Computed values

PET-OMat-S (machine-learned potential) gives SnSiGe2 [Cm] a volume per atom of 25.6 Å^3/atom. PBE+D3 predicts that MgAl2N2 [R-3m] has a volume per atom of 11.3 Å^3/atom. PBEsol predicts that Sr3HfZr2O9 [Cmmm] has a volume per atom of 14.0 Å^3/atom. rev-vdW-DF2 gives Ti3MoS2Se6 [P3m1] a volume per atom of 20.8 Å^3/atom. LAK gives CsPt2S3 [R-3m] a volume per atom of 26.7 Å^3/atom. LDA gives hafnium(IV) oxide [P-3m1] a volume per atom of 13.4 Å^3/atom. In experiments on HfO2 (P21/c), the volume is 11.53 Å³/atom (diffraction). EAM (force field) predicts that CoAgCuPd [P3m1] has a volume per atom of 15.6 Å^3/atom. PBEsol predicts that vacancy-ordered double perovskite rubidium hexabromostannate(IV) [Fm-3m] (-1.5% equibiaxial strain in (110)) has a volume per atom of 32.7 Å^3/atom. PBEsol gives In7P6As [R3m] (-0.8% equibiaxial strain in (0001)) a volume per atom of 25.5 Å^3/atom. rigid-ion Morse (force field) gives MgZn4O5 [R3m] a volume per atom of 11.7 Å^3/atom. LDA predicts that HgTi3 [Pm-3m] has a volume per atom of 16.4 Å^3/atom. In experiments on it, the volume is 18.07 Å³/atom (diffraction). PET-MAD-S 1.6 (machine-learned potential) gives Pb5CdTe6 [C2/m] (-2% axial strain in the [100] direction) a volume per atom of 33.7 Å^3/atom.